First-principles data

Crystal  Space group  Case  Functional  Remark  Result  measured
ScInGe  Cmcm, #63  -  PET-OMat-S (machine-learned potential)  -  polycrystalline shear modulus in the Voigt-Reuss-Hill approximation 32.00 GPa; Young's modulus (Voigt–Reuss–Hill average) 83.23 GPa; VRH Poisson's ratio 0.301; polycrystalline longitudinal sound velocity 4.287 km/s; polycrystalline shear wave velocity 2.289 km/s; Debye temperature derived from elastic moduli 275.6 K  -
Mn2PdNi3  P2/m, #10  -  r²SCAN  -  magnetization M 1.7 Bohr magnetons per atom  -
cubic antiperovskite Ca3GeO  -  -  GGA-PBEsol  -  mean atomic volume 20 A^3/atom  volume = 21.14 Å³/atom (diffraction)
As2S2Se  R-3m  -0.75% biaxial strain in the (0001) plane  r²SCAN  -  orientationally averaged effective hole mass (harmonic average) 0.530 m0  -
IrCo3Si8  Cmmm, #65  -  GFN1-xTB (tight binding)  -  mean atomic volume 14 A^3/atom  -
AgHf2N3  P-3m1, #164  -  DFT-LDA  -  CBM effective mass 0.68 m0  -
Rb4TeSSe4  Cm, #8  -  r²SCAN  -  mean atomic volume 35 A^3/atom  -
Na4K2I5Cl  C2/m, #12  shear strain of +2.4% between the [010] and [001] directions  MS1  doubtful: the differences between the cells may be largely numerical noise or rounding  calculated direct band gap 4.369 eV  -
tristrontium diarsenide  R-3c, #167  -  TASK  -  CBM effective mass 0.29 m0  -
ZrCr3Al2C2  P3m1, #156  -  r²SCAN  -  mean density of states in a window of roughly ±0.2 eV centred on EF 0.584 states/eV per atom; polycrystalline shear modulus in the Voigt-Reuss-Hill approximation 123.9 GPa; Young's modulus (Voigt–Reuss–Hill average) 300.3 GPa; elastic stiffness coefficient c11 328.5 GPa; elastic stiffness coefficient c12 78.61 GPa; elastic stiffness coefficient c13 109.3 GPa  -
Hf2FeCoNi2GaAl  Pmm2  -  GGA-PBEsol  -  mean density of states in a window of roughly ±0.2 eV centred on EF 0.689 states/eV per atom; spin polarization near EF 12.91 %; maximum local spin moment 0.751 Bohr magnetons  -
CuAlSnSe4  I-4, #82  -  HSE  -  strong optical absorption onset E_onset at 10 μm⁻¹ 2.542 eV; R at 589 nm 24.07 %; 589 nm refractive index 2.918; k at 589 nm 0.143; 193 nm refractive index 2.339; k at 193 nm 1.569  -
Ga8P7Sb  I-42m, #121  under biaxial strain of +0.8% in the (001) plane  HSE  -  mean atomic volume 21 A^3/atom  -
AgPdSn  F-43m, #216  -  WC  -  mean atomic volume 20 A^3/atom  -
C2H6Hg2O6S2  C2/c, #15  pressure: 1.5 GPa  MACE-MPA-0+D3(BJ) (machine-learned potential)  -  mean atomic volume 12 A^3/atom  -
Co8Al  I4/mmm, #139  -  PET-OMat-S (machine-learned potential)  -  elastic stiffness coefficient c44 123.1 GPa; VRH Poisson's ratio 0.282; polycrystalline longitudinal sound velocity 5.779 km/s; polycrystalline shear wave velocity 3.185 km/s; Debye temperature derived from elastic moduli 474.0 K  -